{"formula": "In5Cl9", "sg": "R-3c", "xc": "vdW-DF2", "electron effective mass [electron masses]": 0.59}
{"formula": "NbWSe4", "sg": "C2/m, No. 12", "case": "ε_biax = -1% in the (100) plane", "xc": "PBE+D3(BJ)", "volume [Å³ per atom]": 20}
{"formula": "AuInFe4Se8", "sg": "F-43m, No. 216", "xc": "MACE-MPA-0 (machine-learned potential)", "remark": "without LO-TO splitting", "highest zone-center phonon [cm⁻¹]": 196}
{"formula": "SnSi3C4", "sg": "Amm2, No. 38", "case": "-1.6% uniaxial strain parallel to [100]", "xc": "GFN1-xTB (tight binding)", "electron effective mass [electron masses]": 0.42}
{"formula": "hcp Sn", "sg": "P63/mmc", "xc": "LDA (VWN)", "density of states within about 0.2 eV of the Fermi level [states/eV per atom]": 0.534}
{"formula": "BaGeZr2O6", "sg": "Pmm2, No. 25", "xc": "AM05", "volume [Å³ per atom]": 14}
{"formula": "CoPtPdRu", "sg": "Pmmm, No. 47", "xc": "DFT-PBE", "volume [Å³ per atom]": 14}
{"formula": "SiO2", "sg": "I4_1/amd, No. 141", "case": "under 8 GPa pressure", "xc": "HSE06@PBE", "computed smallest direct gap [eV]": 9.439, "measured": "SiO2 (P42/mnm) at ambient pressure: optical gap = 8.75 eV (single crystal, 290 K, optical absorption threshold)"}
{"formula": "3R-WS2", "case": "under 1 GPa pressure", "xc": "optB88-vdW", "lowest optical phonon at the zone centre (negative if imaginary) [cm⁻¹]": 288.5}
{"formula": "B27 TiSi", "case": "ε_biax = +2.4% in the (100) plane", "xc": "TPSS", "density of states within about 0.2 eV of the Fermi level [states/eV per atom]": 0.317}
{"formula": "W5Mo2", "sg": "Fmmm, No. 69", "xc": "EAM (force field)", "bulk modulus [GPa]": 300}
{"formula": "AlSb", "case": "+1.6% uniaxial strain parallel to [110]", "xc": "PBE+D3(BJ)", "lowest optical phonon at the zone centre (negative if imaginary) [cm⁻¹]": 313.3}
{"formula": "Sn2GeSiO8", "sg": "Cmm2, No. 35", "case": "ε_biax = -1% in the (001) plane", "xc": "HSE06@PBE", "computed band gap [eV]": 3.0}
{"formula": "Cs2LiInCl6", "sg": "P4/mmm", "xc": "MACE-MPA-0 (machine-learned potential)", "remark": "doubtful: it relaxed to a cell whose proportions differ from the given one's by over 8%", "volume [Å³ per atom]": 32, "measured": "Cs2LiInCl6 (R-3m): volume = 28.02 Å³/atom (diffraction)"}
{"formula": "tetragonal TlInTe2", "sg": "I4/mcm", "xc": "HSE06@PBE", "computed band gap [eV]": 1.0, "measured": "band gap = 0.86 eV (indirect)"}
{"formula": "SrPtSb", "sg": "P-6m2", "xc": "DFT (r2SCAN)", "volume [Å³ per atom]": 27}
{"formula": "MnP-type FeAs", "sg": "Pnma", "xc": "DFT-PBE", "largest spin moment on one atom [μB]": 0.876, "measured": "ordered moment = 0.5 μB (orthorhombic MnP-type, powder, for Fe, 12 K, neutron diffraction)"}
{"formula": "ZnHgI4", "sg": "P-4m2, No. 115", "case": "ε_biax = -1.2% in the (001) plane", "xc": "HSE06@PBE", "computed smallest direct gap [eV]": 2.506}
{"formula": "L10 NiFe", "case": "initial space group Cmmm", "xc": "PET-OMat-S (machine-learned potential)", "energy relative to the CsCl type structure [meV/atom]": -144.0}
{"formula": "Bi2CuSn", "sg": "Pm, No. 6", "xc": "DFT-PBEsol", "density of states within about 0.2 eV of the Fermi level [states/eV per atom]": 0.518}
{"formula": "Ir", "xc": "DFT (r2SCAN)", "elastic constant C44 [GPa]": 277.0, "Poisson's ratio (Hill average)": 0.239, "longitudinal speed of sound in a polycrystal [km/s]": 5.591, "transverse speed of sound in a polycrystal [km/s]": 3.276, "elastic Debye temperature [K]": 445.5, "measured": "C44 = 256 GPa (single crystal, 300 K), Poisson's ratio = 0.26, longitudinal speed of sound = 5.38 km/s (298 K), transverse speed of sound = 3050 m/s (fcc), Debye temperature = 425 K (A1)"}
{"formula": "ZnGeN2", "sg": "P-6m2, No. 187", "case": "under 1 GPa pressure", "xc": "PBE+D3(BJ)", "volume [Å³ per atom]": 12, "measured": "ZnGeN2 (Pna21) at ambient pressure: volume = 11.40 Å³/atom (diffraction)"}
{"formula": "In5PAs2Sb2", "sg": "Cm, No. 8", "xc": "PET-OMat-S (machine-learned potential)", "shear modulus (Hill average) [GPa]": 23.28, "Young's modulus (Hill average) [GPa]": 59.39}
{"formula": "La2NiZnSb4", "sg": "P-4m2", "case": "-1.6% biaxial strain in the (110) plane", "xc": "SevenNet-0 (machine-learned potential)", "energy relative to the unstrained cell [meV/atom]": 3.858, "mean in-plane stress, positive in tension [GPa]": -1.569}
{"formula": "CdMn4S5", "sg": "R-3m", "xc": "PW91", "density of states within about 0.2 eV of the Fermi level [states/eV per atom]": 0.441, "spin polarisation near the Fermi level [%]": -13.61, "largest spin moment on one atom [μB]": 4.195}
{"formula": "CdSnO2", "sg": "P4mm, No. 99", "xc": "DFT-PBE", "computed band gap [eV]": 0.5}
{"formula": "CrReO6", "sg": "P4mm, No. 99", "xc": "r2SCAN+rVV10", "volume [Å³ per atom]": 13}
{"formula": "Sc2Ge2Te5", "sg": "P-3m1, No. 164", "case": "under biaxial strain of +1.5% in the (0001) plane, other dimensions fixed", "xc": "DFT (LDA)", "energy relative to the unstrained cell [meV/atom]": 4.058, "mean in-plane stress, positive in tension [GPa]": 1.545}
{"formula": "CoNiSi4", "sg": "R-3m", "case": "+2% biaxial strain in the (0001) plane", "xc": "SCAN", "density of states within about 0.2 eV of the Fermi level [states/eV per atom]": 0.179}
{"formula": "AgCuAl", "sg": "C2/m, No. 12", "case": "ε_biax = +3% in the (001) plane", "xc": "DFT (r2SCAN)", "volume [Å³ per atom]": 15}
{"formula": "BiVO3", "sg": "P4mm, No. 99", "case": "at the lattice parameters of BiNiO3", "xc": "DFT (LDA)", "density of states within about 0.2 eV of the Fermi level [states/eV per atom]": 0.717, "spin polarisation near the Fermi level [%]": 85.39, "largest spin moment on one atom [μB]": 1.762}
{"formula": "NbAs", "sg": "I4_1md, No. 109", "xc": "SCAN", "remark": "doubtful: it includes the strain energy of another functional's geometry", "formation energy [eV per atom]": -0.8}